DFT results

Within r2SCANh, Cs2AgF4 (Cmce) is found to have a calculated minimum direct band gap of 2.49 eV. Within HSE06, corrected for spin-orbit coupling, rock-salt RbI (Fm-3m) is found to have a calculated minimum direct band gap of 4.45 eV. Experimentally, it has a band gap of 6.1 eV (rocksalt). Within HSE06, perovskite KZnF3 (Pm-3m) is found to have a static k value of 9. In experiments on it, the static permittivity is 8.6 (single crystal, infrared reflectivity at room temperature). Within rev-vdW-DF2, tetragonal Heusler Rh2FeSn is found to have a ΔH_f of -0.3 eV atom⁻¹. orthorhombic GdAlO3 was studied in HSE06+D3, where its calculated minimum direct band gap equals 6.87 eV. In experiments on it, the optical gap is 7.08 eV (host exciton energy). Within r2SCAN+D4, Ta4AlC3 (P63/mmc) is found to have a C33 of 398 GPa, a C44 of 186 GPa and a C66 of 152 GPa. B1 AgCl was studied in RPBE, where its longitudinal elastic wave velocity equals 2.65 km s⁻¹, its transverse elastic wave velocity equals 0.892 km s⁻¹ and its characteristic Debye temperature Θ equals 102 K. As measured, it has a longitudinal speed of sound of 3.114 km/s (rock salt, 295 K, Hill average of single-crystal elastic constants, ultrasonic pulse), a transverse speed of sound of 1.194 km/s (rock salt, 295 K, Hill average of single-crystal elastic constants, ultrasonic pulse) and a Debye temperature of 183 K (298 K, calorimetric, room temperature fit). zincblende CuCl (F-43m) was studied in PBE, where its V/N equals 20 Å3/atom. When it is measured, the volume is 19.90 Å³/atom (diffraction).